Benchmark for Ag2(NO3)I (P212121)

Volume
- expt.: 17.69 Å³/atom (diffraction)
- calculated, r2SCAN: 17.4 Å³/atom